Computed values

PBEsol gives Ti$_2$Si$_3$C$_5$ in Imm2, orthorhombic a ΔH$_f$ of -0.13 eV/atom.
r²SCAN gives Ga$_5$P$_4$Sb in R3m, rhombohedral (pressure: 3 GPa) a lowest zone-centre optic mode frequency (negative when imaginary) of 42.02 cm^-1.
CHGNet 0.3.0+D3(BJ) (machine-learned potential) gives H$_4$PbNCl$_3$ in R3, rhombohedral (shear strain of +2.25% between the [1-100] and [0001] directions) an energy relative to the unstrained structure of 0.185 meV per atom and a shear stress τ of 0.085 GPa.
r²SCAN gives Rb$_2$K$_2$Ag$_2$AsP in Pm, monoclinic a ΔH$_f$ of -0.46 eV/atom.
In experiments on unstrained AlN (P63mc), the volume is 10.43 Å³/atom (diffraction). PBEsol+D3 predicts that AlN in Fm-3m, cubic (under biaxial strain of -3% in the (110) plane) has a mean atomic volume of 7.8 Å³/atom.
In experiments on BeO (P63mc), the cohesive energy is 280.55 kcal/mol (single crystal, atomization enthalpy at 298.15 K). AFQMC predicts that B1 BeO has an energy of cohesion of 5.667 eV/atom.
HSE06 gives Sn$_6$GeSi$_3$ in R3m, rhombohedral (remark: doubtful: the k-mesh, or the interpolation on it, may be too coarse) a density of states within about 0.2 eV of the Fermi energy of 0.057 states/eV per atom.
r²SCAN predicts that Cu$_2$B$_2$S$_3$Se in C2, monoclinic (under biaxial strain of +1% in the (001) plane) has an energy relative to the unstrained structure of 1.919 meV per atom and an avg. in-plane stress (+ = tension) of 2.073 GPa.